{"formula": "AgBi2FeS5", "sg": "P2/m", "xc": "r2SCAN", "volume [Å³/atom]": 24.7}
{"formula": "tetragonal Mn2RhSn", "sg": "I-4m2", "xc": "r2SCAN", "volume [Å³/atom]": 15.7}
{"formula": "Na2CdIrO4", "sg": "P2/m", "xc": "r2SCAN", "volume [Å³/atom]": 11.9}
{"formula": "Ag2BiTeI3", "sg": "Amm2", "xc": "r2SCAN+D4", "volume [Å³/atom]": 35.2}
{"formula": "FeSnF7", "sg": "Cmc2_1", "xc": "PBE", "volume [Å³/atom]": 16.2}
{"formula": "FeRuSb", "sg": "F-43m", "xc": "r2SCAN+rVV10", "volume [Å³/atom]": 17.9}
{"formula": "Tc2FeSb", "sg": "Fm-3m", "xc": "PBE", "volume [Å³/atom]": 15.2}
{"formula": "Ba2Sr2BiBr5", "sg": "Immm", "xc": "r2SCAN+rVV10", "volume [Å³/atom]": 38.4}
{"formula": "LaNi3Al6", "sg": "P6/mmm", "case": "no spin", "xc": "r2SCAN", "volume [Å³/atom]": 15.5}
{"formula": "LiVCl3", "sg": "P6_322", "xc": "r2SCAN+U+rVV10", "volume [Å³/atom]": 19.7}
{"formula": "MnWO4", "sg": "F-43m", "xc": "r2SCAN+U", "volume [Å³/atom]": 27.9, "expt.": "MnWO4 (P2/c): volume = 11.53 Å³/atom (diffraction)"}
{"formula": "ZrTaN3", "sg": "P6_3mc", "xc": "r2SCAN", "volume [Å³/atom]": 12.7}
{"formula": "NbCo2Rh5", "sg": "P4/mmm", "xc": "r2SCAN", "volume [Å³/atom]": 13.6}
{"formula": "G-phase Zr6Co16Si7", "xc": "r2SCAN", "volume [Å³/atom]": 12.7}
{"formula": "B2 NaCl", "sg": "Pm-3m", "xc": "r2SCAN", "volume [Å³/atom]": 20.7, "expt.": "NaCl (Fm-3m): volume = 22.42 Å³/atom (295 K, diffraction)"}
{"formula": "Sc2AlCrO6", "sg": "R3", "xc": "r2SCAN+U", "volume [Å³/atom]": 10.2}
{"formula": "CuFe3O6", "sg": "R-3", "xc": "r2SCAN", "volume [Å³/atom]": 9.8}
{"formula": "LaCrS3", "sg": "Pnma", "xc": "r2SCAN+rVV10", "volume [Å³/atom]": 19.6}
{"formula": "Cr3GeN", "sg": "P-421m", "xc": "r2SCAN+rVV10", "volume [Å³/atom]": 12.4, "expt.": "volume = 11.59 Å³/atom (diffraction)"}
{"formula": "Li2BeO2", "sg": "I-42d", "xc": "r2SCANh", "volume [Å³/atom]": 7.7}
{"formula": "LaCu2O4", "sg": "I4_1/a", "case": "no spin", "xc": "PBE", "volume [Å³/atom]": 12.4}
{"formula": "CsCu3S2", "sg": "P-3m1", "xc": "HSE06", "volume [Å³/atom]": 28.9}
{"formula": "ScMgRuH6", "sg": "F-43m", "xc": "r2SCAN", "volume [Å³/atom]": 8.2}
{"formula": "YbY2O4Cl", "sg": "P4/mmm", "xc": "r2SCAN", "volume [Å³/atom]": 16.5}
{"formula": "K2RuCl6", "sg": "I4/mmm", "xc": "r2SCAN+rVV10", "volume [Å³/atom]": 24.9}
{"formula": "RbAgLa2Se4", "sg": "R3m", "xc": "r2SCAN+rVV10", "volume [Å³/atom]": 31.0}
{"formula": "Fr2KMnO4", "sg": "P2_1/m", "xc": "r2SCAN+U", "volume [Å³/atom]": 22.2}
{"formula": "CsBi2CuSe4", "sg": "Cmc21", "xc": "PBE", "volume [Å³/atom]": 30.9}
{"formula": "NaTi2O4", "sg": "Cmcm", "xc": "r2SCAN", "volume [Å³/atom]": 10.2, "expt.": "NaTi2O4 (Pnma): volume = 10.51 Å³/atom (diffraction)"}
{"formula": "Th7Os3", "sg": "P6_3mc", "xc": "r2SCAN", "volume [Å³/atom]": 27.6}
{"formula": "PbSnF8", "sg": "C2/m", "xc": "r2SCAN", "volume [Å³/atom]": 14.5}
{"formula": "CaLu2HfO6", "sg": "Pc", "xc": "r2SCAN", "volume [Å³/atom]": 12.9}